Computed values

formula  space group  system  method  remark  calculated band gap Eg [eV]  experiment
CoAsS4  C2/m  -  HSEsol  -  0.65  -
cubic NbCsF3  Pm-3m  -  DFT-PBEsol  doubtful: a missing or small moment may come from starting with too little spin, or none  0.00  -
zinc-blende GaSb  F-43m  at 1.5 GPa  B3PW91  -  1.18  GaSb (cubic, F-43m) at ambient pressure: band gap 0.7 eV (300 K)
orthorhombic Zn4SSe2Te  Pmm2  -  TASK  -  2.41  -
chalcopyrite AgInSe2  I-42d  +1% biaxial strain in the (110) plane  r2SCANh  -  0.98  unstrained AgInSe2 (chalcopyrite, I-42d): band gap 1.24 eV (direct)
CsCl-type ZnRh  -  -  WC  -  0.00  -
2H-CuYO2  P6_3/mmc  external pressure of 5 GPa  DFT-PBEsol  -  2.70  CuYO2 (phase not stated) at ambient pressure: optical gap 3.5 eV
dehydroxylated pyrophyllite (Al2Si4O11)  -  -  DD-PBE0  -  8.67  -
Sn3AsO4F3  R3  on the lattice of Sn3PO4F3  B1WC  -  4.52  -
cubic AlN  F-43m  under biaxial strain of +3% in the (001) plane, other dimensions fixed  WC  -  3.02  unstrained AlN (zincblende, F-43m): band gap 5.34 eV
orthorhombic Ge2Sc  Fmmm  -  hybrid DFT (HSE06)  -  0.00  Ge2Sc (ZrSi2 type): band gap 0 eV (a metal, no gap)
cubic BiNb6Sb  Pm-3  -  HSEsol  -  0.00  -
hexagonal AuTi4C2S  P-6m2  -  OFR2  -  0.00  -
tetragonal Nb3TaSe2  P4mm  +1.5% biaxial strain parallel to (001)  HSE12s+SOC  -  0.00  -
tetragonal AlCd2AgTe4  I-42m  external pressure of 6 GPa  r2SCAN+D3(BJ)-ATM  -  1.80  -
Pb4GeSn3  P-43m  -  rev-vdW-DF2  -  0.00  -
tetragonal Sn3CuBa  I4mm  -  hybrid DFT (HSE06)  -  0.00  -
rhombohedral Li4NCl  R-3m  -0.5% biaxial strain parallel to (0001)  GLLB-SC  -  4.18  -
monoclinic YSAt  P2_1/m  -  hybrid DFT (HSE06)  -  3.44  -
beta-HgCu2I4  I-42m  +1.5% [001] uniaxial strain  RS-DDH  -  2.05  HgCu2I4 (I-42m): band gap 1.96 eV (film, optical measurement)
tetragonal Sn2PtFeNb2  I-42d  -1.5% biaxial strain parallel to (100)  r2SCAN+rVV10  -  0.66  -
trigonal ScNaS2O8  P-3m1  -  PBE0-1/3+SOC  -  7.76  -
TiNb2N3  P63/mmc  -  HISS  -  0.00  -
trigonal In3NAsSb  P3m1  -1% [1-100] uniaxial strain  HSE12  -  0.00  -
orthorhombic BaS2  Immm  -  r2SCAN+D3(BJ)  -  1.19  BaS2 (C2/c): band gap 2.72 eV (nanostructure, diffuse reflectance)
tetragonal GaNi2Pd  P4/mmm  -  rMS-RPBEl  -  0.00  -
orthorhombic WNbSiP  Imm2  -  hybrid DFT (HSE06)  -  0.00  -
orthorhombic AuKRbAs  Ama2  -  hybrid DFT (HSE06)  -  1.66  -
NaRa2O6Cl  Fm-3m  -  DD-r2SCANH  -  3.87  -
cubic AgRb2AsF6  Fm-3m  same cell size and shape as Rb2NaAsF6  DFT-PBEsol  -  2.07  -
CsHS  P21/m  +0.5% biaxial strain in the (010) plane  hybrid DFT (HSE06)  -  4.24  -
ZrTi3Se8  R-3m  -  WC  -  0.00  -